Crystal & Symmetry & Case & Theory & Remark & Result & experiment \\
\hline
monoclinic LiCoF4 & P2_1/c & without spin polarization & PBE & - & lattice constant a 5.555 Å; lattice constant b 4.514 Å; unit cell dimension c 5.313 Å; ρ 3.839 g cm⁻³; average nearest-neighbor distance 1.876 Å & LiCoF4 (P21/c): a = 5.447, c = 5.54 Å (Guinier X-ray powder diffraction, on the paper's own axes) \\
WS2 & - & sheet, +0.5% uniaxial strain along a shortest lattice vector & PBE & - & VBM depth below vacuum 5.7 eV & - \\
TiTa2NbN4 & P2/m & - & r2SCAN & - & lattice constant a 5.333 Å; lattice constant b 3.083 Å; unit cell dimension c 5.379 Å; ρ 11.11 g cm⁻³; average nearest-neighbor distance 2.169 Å; β angle of the conventional unit cell 109.3 deg & - \\
W3MoO12 & P4 & -1% uniaxial strain along [001] & SevenNet-l3i5 (machine-learned potential) & - & E(ε) − E(0) 0.850 meV atom⁻¹; uniaxial stress σ (positive in tension) -1.999 GPa & - \\
monoclinic ZrO2 & - & +1.6% isotropic strain within the (010) plane & rev-vdW-DF2 & - & theoretical Eg (direct) 3.772 eV & unstrained ZrO2 (monoclinic, P21/c): smallest direct gap 5.3 eV (electron energy loss spectroscopy) \\
Pb2NbZrO6 & P4/mmm & -3% biaxial strain in the (001) plane & PBE & - & volume per atom 14 A^3/atom & - \\
CuPt-ordered InSb0.5As0.5 & - & - & PET-MAD-S 1.6 (machine-learned potential) & without LO-TO splitting & maximum zone-center phonon frequency (no LO-TO splitting) 204 1/cm & - \\
RbBiF4 & R-3m & - & r2SCAN & - & ρ 5.609 g cm⁻³; average nearest-neighbor distance 2.400 Å; lattice constant a 4.165 Å; unit cell dimension c 21.90 Å; ⟨dNN⟩ (Rb site, 8-fold coordination) 2.887 Å & RbBiF4 (Fm-3m): density 6.3 g/cm³ \\
ScAgCl4 & P2/m & - & PET-OMat-S+D3(BJ) (machine-learned potential) & - & compression modulus 15 GPa & - \\
rutile TiO2 & P42/mnm & - & PBE & - & relative energy E_rel (reference: Pnma structure) 20.94 meV atom⁻¹ & - \\
PbAg2ZrTe4 & Cmm2 & - & HSE06 & - & theoretical Eg (direct) 1.743 eV & - \\
NaBiS2 & R-3m & - & PBE+D3 & - & volume per atom 24 A^3/atom & - \\
Mn2CoCuSb2 & P-4m2 & - & PBEsol & - & magnetic moment per atom 1.3 μB/atom & - \\
trigonal ordered In0.5Ga0.5P & P3m1 & P3m1 ordering, 50% unlike pairs & PBE+D3 & doubtful: it includes the strain energy of another functional's geometry & energy difference ΔE with respect to the P3m1 arrangement having 25% dissimilar-atom pairs -22.06 meV atom⁻¹ & - \\
monoclinic ordered ScIn0.5Ga0.5O3 & Cm & - & MACE-MPA-0 (machine-learned potential) & - & E_form -2.7 eV per atom & - \\
hexagonal ScAuGe & P6_3mc & - & PBEsol & - & theoretical band gap 0.0 eV & - \\
monoclinic PdPtI4 & Pc & - & LDA & without LO-TO splitting & maximum zone-center phonon frequency (no LO-TO splitting) 214 1/cm & - \\
tetragonal PtAu & P4/mmm & +0.5% isotropic strain within the (110) plane & PBE & - & D(E) averaged from about 0.2 eV below to about 0.2 eV above EF 0.808 states/eV per atom; average band velocity magnitude at EF 4.837 10⁵ m/s; E(ε) − E(0) 0.208 meV atom⁻¹; mean in-plane stress (negative in compression) 0.364 GPa & - \\
rhombohedral Ti2Ru4PtAl3 & R3m & uniaxially strained by +3% along [0001] & PBEsol & - & theoretical band gap 0.0 eV & - \\
tetragonal La2CoO4 & I4/mmm & - & SevenNet-l3i5 (machine-learned potential) & - & Voigt–Reuss–Hill shear modulus 38.40 GPa; Young's modulus E in the Hill approximation 104.3 GPa; elastic stiffness c11 182.5 GPa; elastic stiffness c12 78.18 GPa; elastic stiffness c13 96.25 GPa; elastic stiffness c33 201.0 GPa & - \\
rhombohedral ordered In0.25Ga0.75P & R3m & -3% isotropic strain within the (0001) plane & PBEsol & - & hole conductivity effective mass (directional harmonic mean) 0.259 m_e; E(ε) − E(0) 22.60 meV atom⁻¹; mean in-plane stress (negative in compression) -5.774 GPa & - \\
Cu2ScAlO4 & P2/m & - & PBEsol & - & low-frequency dielectric constant 12 & - \\
trigonal ordered HfS1.5Se0.5 & P3m1 & - & PBE+D3(BJ) & - & elastic stiffness c33 44.12 GPa; elastic stiffness c44 12.49 GPa; ν (Hill average) 0.211 & - \\
tetragonal Ba2TaIrO6 & P4/mmm & - & optB88-vdW & - & volume per atom 14 A^3/atom & - \\